DFT results

1. antifluorite sodium telluride, -2.4% (001) biaxial strain, out-of-plane dimension fixed: WC directional harmonic mean hole mass ⟨1/mh*⟩⁻¹ 0.627 mₑ, E(ε) − E(0) 5.830 meV/atom, average in-plane normal stress (+ tensile, − compressive) -1.222 GPa
2. ordered CsI0.75Br0.25 in #229: PET-OMAD-S (machine-learned potential) transverse wave speed cT in a polycrystalline solid 1.298 km s⁻¹, θD^el 121.6 K
3. L21 AlPd2Hf: LDA volume per atom 15.6 Å³/atom
4. lithium hydride (LiH) in #225, at 20 GPa: PBEsol calculated VBM–CBM gap 2.34 eV
5. Pb2SnS3 in I4/mmm: r2SCAN density ρ 6.698 g/cc, mean NN distance 2.923 Å, unit-cell edge length a 4.190 Å, c-axis length 17.77 Å, S-site bond length averaged over the 6 nearest neighbours 2.963 Å
6. AlB2P2As in I-4m2: GW (G₀W₀@PBE) calculated Eg (direct) 1.432 eV
7. CsCl-type ruthenium aluminide: PBEsol mean density of states in a window of roughly ±0.2 eV centred on EF 0.773 states/eV per atom, mean carrier speed at the Fermi energy 5.696 10⁵ m/s, Hill shear modulus 116.5 GPa, isotropic Young's modulus in the Voigt–Reuss–Hill (VRH) scheme 297.3 GPa, elastic stiffness coefficient c11 342.9 GPa, elastic stiffness coefficient c12 159.9 GPa; vs measured: shear modulus = 106 GPa (polycrystal, experimental column of Table 8), Young's modulus = 267 GPa (B2)
8. Ca3Al2Si2 in Immm: PBEsol incompressibility 52 GPa
9. ZnBeS2 in #160: PET-OMAD-S (machine-learned potential) Hill shear modulus 44.05 GPa, isotropic Young's modulus in the Voigt–Reuss–Hill (VRH) scheme 112.4 GPa, elastic stiffness coefficient c11 145.6 GPa, elastic stiffness coefficient c12 53.19 GPa, elastic stiffness coefficient c13 45.20 GPa, elastic stiffness coefficient c33 174.4 GPa
10. HfV3CN3 in #99: GFN1-xTB (tight binding) (remark: without LO-TO splitting) maximum zone-center phonon frequency (no LO-TO splitting) 653 cm-1
11. TiHfCN in #156: SevenNet-l3i5 (machine-learned potential) volume per atom 11.2 Å³/atom
12. gold (Au) in #225: BLYP θD^el 81.06 K; vs measured: Debye temperature = 170 K (fcc)
13. ordered Cd0.5Zn0.5Se in #115: PBEsol calculated Eg (direct) 0.721 eV; vs measured: Cd0.5Zn0.5Se (alloy, F-43m): band gap = 2.1 eV (experimental value quoted from Adachi's 2009 compilation)
14. ordered Mg0.5Zn0.5Se in #160: PBEsol ΔEf -0.92 eV per atom
15. GeC in R-3m, +2.4% uniaxial strain along [0001]: PBEsol average Poisson strain -0.164 %
16. hcp lutetium, ε = +2% along [0001], all other strain components zero: r2SCAN mean density of states in a window of roughly ±0.2 eV centred on EF 1.734 states/eV per atom, mean carrier speed at the Fermi energy 2.897 10⁵ m/s, direction-averaged Drude plasma frequency 3.977 eV, basal-plane Drude plasma energy ħω_p 3.252 eV, ħω_p,c 5.128 eV, orientationally averaged ρλ figure of merit 10.14 10⁻¹⁶ Ω m²